First-principles data

1. defect chalcopyrite CdAl2Se4 [I-4, #82], +0.8% biaxial strain in the (001) plane: PBEsol static dielectric constant ε_0 9.3
2. orthorhombic NiSi [Pmmn, #59]: PBEsol volume 11.4 Å³ per atom [experiment: NiSi (Pnma): volume = 12.09 Å³/atom (diffraction)]
3. CuZnSn4O10 [Amm2]: PBEsol (remark: doubtful: the gap is so narrow that the bands may be inverted) reciprocal of the direction-averaged inverse hole effective mass 3.656 m_e
4. trigonal ZrNb4VN6 [P3m1, #156], on the lattice of RuNb4VN6: PBE DOS near E_F (about ±0.4 eV) 0.522 states/eV per atom
5. YZrCl2, ultrathin sheet, +1.2% biaxial strain in its plane: LDA (remark: doubtful) E_vac − E_F 5.09 eV
6. 1:2 ordered perovskite Ba3MgNb2O9, -1.2% uniaxial strain along [0001]: PBE0@PBE computed E_g^dir 5.557 eV
7. Ti2Si3C3Sn2 [R3m]: LDA DOS near E_F (about ±0.2 eV) 0.656 states/eV per atom, spin polarisation in the vicinity of the Fermi level 5.65 %, maximum local spin moment 0.379 μB
8. rhombohedral CdMnSSe [R3m, #160], +1% biaxial strain in the (0001) plane: PBEsol a-axis length 3.815 angstrom, c-axis lattice parameter 18.54 angstrom, volumetric mass density 5.935 g/cm3, nearest-neighbor distance averaged over all atoms 2.639 angstrom, shortest S–neighbor distance in the first coordination shell 2.577 angstrom, d_max from S to its first coordination shell 2.727 angstrom